Computed values

Within r2SCAN+U, TiFe15CdGe7O32 in Cm, monoclinic is found to have a formation energy of -1.76 eV per atom.

intermetallic YMg2 in Cmcm, orthorhombic was studied in r²SCAN, where its formation energy equals -0.09 eV per atom. When YMg2 (P63/mmc) is measured, the formation enthalpy is -36.01 kJ/mol (calorimetry).

intermetallic Ta4PdPb in P4/nmm, tetragonal was studied in r2SCAN+rVV10, where its formation energy equals -0.03 eV per atom.

intermetallic Li2Hg in P6/mmm, hexagonal was studied in r²SCAN, where its formation energy equals -0.28 eV per atom.

Within r²SCAN, intermetallic CsPt4Sn4 in P4/mmm, tetragonal (spin polarisation off) is found to have a formation energy of -0.29 eV per atom.

Within r²SCAN, cobalt iridium boride (Co32IrB31) in Cm, monoclinic is found to have a formation energy of -0.19 eV per atom.

scandium titanium antimonide (ScTiSb) in I4/mmm, tetragonal was studied in r2SCAN+rVV10, where its formation energy equals -0.82 eV per atom.

Within r2SCAN+rVV10, cubic perovskite CdCsF3 in Pm-3m, cubic is found to have a formation energy of -2.78 eV per atom.

ordered In0.5Al1.5Te3 in P1, triclinic was studied in r2SCAN+rVV10, where its formation energy equals -0.50 eV per atom.

Within r²SCAN, ytterbium nickel silicide (Yb6Ni16Si7) in Fm-3m, cubic is found to have a formation energy of -0.59 eV per atom.

Within r2SCAN+rVV10, intermetallic Pt3Ag2Au4 in C2/m, monoclinic is found to have a formation energy of -0.04 eV per atom.

Mn6Zn2Sb16O33 in P1, triclinic was studied in r2SCAN+U, where its formation energy equals -1.62 eV per atom.

Within r2SCAN+U, AlTi15O32 in I-4m2 is found to have a formation energy of -3.24 eV per atom.

CaAlGeN3 in Cc was studied in r²SCAN, where its formation energy equals -0.94 eV per atom.

LuAgOTe in P4/nmm was studied in r²SCAN, where its formation energy equals -1.95 eV per atom.

Within r²SCAN, hafnium platinum silicide (HfPt5Si) in P4/mmm, tetragonal is found to have a formation energy of -0.85 eV per atom.